Simulation summary

We ran r2SCAN+rVV10 on Na5P3S10 (C2) and found that its ρ$_{calc}$ is 2.09 g/cm³, its formation energy with respect to competing phases is 29 meV/atom and its E$_{coh}$ is 3.45 eV per atom.
When tetragonal Sc-Ni-Al compound ScNi$_4$Al (P4/mmm, No. 123) is calculated with r²SCAN, the magnetic moment per atom is 0.0 μ_B/atom.
We ran r2SCAN+U on monoclinic TiHCl$_2$ (C2/m, No. 12) and found that its enthalpy of formation is -1.3 eV per atom.
We ran r²SCAN on monoclinic rubidium gold iodide (RbAuI$_3$) (C2/m, No. 12) and found that its average volume per atom is 42 Å³/atom. When it is measured, the volume is 40.85 Å³/atom (295 K, diffraction).
When CuCdCl4·4H2O (P-1) is calculated with r2SCAN+rVV10, the average volume per atom is 12 Å³/atom. In experiments on it, the volume is 12.84 Å³/atom (299 K, diffraction).
We ran r²SCAN on orthorhombic CsAgCl$_2$ and found that its ρ$_{calc}$ is 4.30 g/cm³, its formation energy with respect to competing phases is -4 meV/atom and its E$_{coh}$ is 2.99 eV per atom.
When orthorhombic cesium cobalt oxide (Cs$_2$Co$_2$O$_5$) (Cmc2$_1$, No. 36) is calculated with r2SCAN+U, the average volume per atom is 21 Å³/atom.
We ran r2SCAN+rVV10 on tetragonal Rb$_2$PdICl$_5$ (I4mm, No. 107) and found that its enthalpy of formation is -1.4 eV per atom.